1. delafossite silver indium oxide, +1% (0001) biaxial strain: HSE06@PBE calculated minimum direct band gap 2.551 eV; vs expt.: unstrained AgInO2 (3-layer polytype, R-3m): smallest direct gap = 3.0 eV (powder, diffuse reflectance)
2. cubic barium stannate (Pm-3m, #221), 10 GPa: HSE06@PBE calculated minimum direct band gap 3.794 eV; vs expt.: BaSnO3 (cubic perovskite, Pm-3m) at ambient pressure: smallest direct gap = 3.1 eV (single crystal, optical transmission)
3. cubic cadmium fluoride, +1.6% (001) biaxial strain: HSE06@PBE calculated minimum direct band gap 5.534 eV; vs expt.: unstrained CdF2 (Fm-3m): smallest direct gap = 8.4 eV
4. GaScYN3 (P3m1, #156): PBEsol calculated minimum direct band gap 1.721 eV
5. lead bromide (PbBr2) (Fm-3m, #225): PBE calculated minimum direct band gap 2.808 eV; vs expt.: PbBr2 (Pnma): optical gap = 3.93 eV (8 K, two-photon excitation spectroscopy)
6. cristobalite-like boron phosphate, +1% (110) biaxial strain: HSE06@PBE calculated minimum direct band gap 9.655 eV
7. gallium arsenide (GaAs), -1% (001) biaxial strain: GW (G0W0@PBE) calculated minimum direct band gap 1.400 eV; vs expt.: unstrained GaAs (cubic, F-43m): band gap = 1.4 eV (298 K)
8. Al2GaAs3 (P3m1, #156): LDA calculated minimum direct band gap 1.135 eV